Computed values

Crystal	Space group	System	Functional	Remark	Result	measured
TiRbBr3	P63/mmc	-2.4% biaxial strain in the (11-20) plane, other dimensions held	DFT (r2SCAN)	-	electronic density of states near the Fermi level (within about 0.2 eV) 0.429 states/eV per atom	-
Ni6TaSi	P4/mmm	-	vdW-DF-cx	-	electronic density of states near the Fermi level (within about 0.2 eV) 0.515 states/eV per atom	-
CoTiGe	P-62m	-	WC	-	electronic density of states near the Fermi level (within about 0.2 eV) 0.811 states/eV per atom; spin polarization around the Fermi energy 7.28 %; maximum local spin moment 0.146 μB	-
Ni5Pt2Co	I4/mmm	+1.5% uniaxial strain along [001], other dimensions held	OFR2	-	electronic density of states near the Fermi level (within about 0.2 eV) 1.169 states/eV per atom; spin polarization around the Fermi energy -66.85 %; maximum local spin moment 1.959 μB	-
Cu4Ir	Immm	-	TASK	-	electronic density of states near the Fermi level (within about 0.2 eV) 0.502 states/eV per atom	-
ZnSe	Fm-3m	-	r2SCAN-L	-	electronic density of states near the Fermi level (within about 0.2 eV) 0.308 states/eV per atom; mean magnitude of the group velocity on the Fermi surface 4.250 10⁵ m/s	-
Ba2HfMoO6	Fm-3m	-	DFT (PBEsol)	-	electronic density of states near the Fermi level (within about 0.2 eV) 0.418 states/eV per atom; Voigt–Reuss–Hill shear modulus 99.87 GPa; polycrystalline Young's modulus (Hill) 253.8 GPa; elastic tensor component C11 361.1 GPa; elastic tensor component C12 96.07 GPa; elastic tensor component C44 82.53 GPa	-
Y2Pt3Pd3	Pmmm	-	DFT (PBEsol)	-	electronic density of states near the Fermi level (within about 0.2 eV) 0.723 states/eV per atom	-
La3RuSi	Pm-3m	-	vdW-DF-cx	-	electronic density of states near the Fermi level (within about 0.2 eV) 0.561 states/eV per atom	-
Zn2MoTi2Zr	Cmmm	+3% uniaxial strain along [001]	hybrid DFT (HSE06)	-	electronic density of states near the Fermi level (within about 0.2 eV) 0.728 states/eV per atom; ΔE vs. the undeformed cell 4.449 meV/atom; uniaxial tensile stress (negative in compression) 2.365 GPa	-
AlB2-type chromium diboride	-	-	WC	-	electronic density of states near the Fermi level (within about 0.2 eV) 0.746 states/eV per atom; mean magnitude of the group velocity on the Fermi surface 2.906 10⁵ m/s; spin polarization around the Fermi energy 41.71 %; maximum local spin moment 1.189 μB	ordered moment 0.5 μB (hexagonal C32 (AlB2-type), single crystal, for Cr, neutron scattering)
MnP-type palladium monogermanide	-	at 2.5 GPa	vdW-DF	-	electronic density of states near the Fermi level (within about 0.2 eV) 0.247 states/eV per atom	-
Ag2LuMg	P4/mmm	-	r2SCAN+SOC	-	electronic density of states near the Fermi level (within about 0.2 eV) 0.476 states/eV per atom; mean magnitude of the group velocity on the Fermi surface 7.193 10⁵ m/s	-
CuIr5	P4/mmm	-	sX-LDA	-	electronic density of states near the Fermi level (within about 0.2 eV) 0.786 states/eV per atom	-
Sn2InCuO6	R3	-	LDA+U	-	electronic density of states near the Fermi level (within about 0.2 eV) 0.473 states/eV per atom	-
TiGe	Cmmm	-	DFT (r2SCAN)	-	electronic density of states near the Fermi level (within about 0.2 eV) 0.459 states/eV per atom; mean magnitude of the group velocity on the Fermi surface 4.101 10⁵ m/s	-
Ti2TaSe6	C2/m	-	optB88-vdW	-	electronic density of states near the Fermi level (within about 0.2 eV) 0.441 states/eV per atom	-
CrB-type zirconium monosilicide	-	-1% uniaxial strain along [001]	r2SCAN+D3(BJ)	-	electronic density of states near the Fermi level (within about 0.2 eV) 0.248 states/eV per atom; mean magnitude of the group velocity on the Fermi surface 5.265 10⁵ m/s; ΔE vs. the undeformed cell 1.122 meV/atom; uniaxial tensile stress (negative in compression) -2.107 GPa	-
Mo5Al	Cmmm	+1.5% biaxial strain in the (010) plane, other dimensions held	DFT (r2SCAN)	-	electronic density of states near the Fermi level (within about 0.2 eV) 0.809 states/eV per atom; average in-plane stress (tensile positive) 7.332 GPa	-
Zr3O	P6322	+3% biaxial strain in the (11-20) plane	DFT (PBEsol)	-	electronic density of states near the Fermi level (within about 0.2 eV) 0.755 states/eV per atom; ΔE vs. the undeformed cell 17.96 meV/atom; average in-plane stress (tensile positive) 5.135 GPa	-
Cu2HgGeSe3Te	Cm	+3.6% uniaxial strain along [010], other dimensions held	DFT (PBEsol)	-	electronic density of states near the Fermi level (within about 0.2 eV) 0.097 states/eV per atom; ΔE vs. the undeformed cell 8.845 meV/atom; uniaxial tensile stress (negative in compression) 3.241 GPa	-
In3Ni5	Cmmm	-0.8% biaxial strain in the (010) plane	hybrid DFT (HSE06)	doubtful: the k-mesh, or the interpolation on it, may be too coarse	electronic density of states near the Fermi level (within about 0.2 eV) 0.417 states/eV per atom	-
Cu3Ag4Ni	C2/m	-	DFT (PBEsol)	-	electronic density of states near the Fermi level (within about 0.2 eV) 0.333 states/eV per atom	-
In2Ni2Cu	P-3m1	on the lattice of CuAu2In2	v2-sregTM	-	electronic density of states near the Fermi level (within about 0.2 eV) 0.684 states/eV per atom	-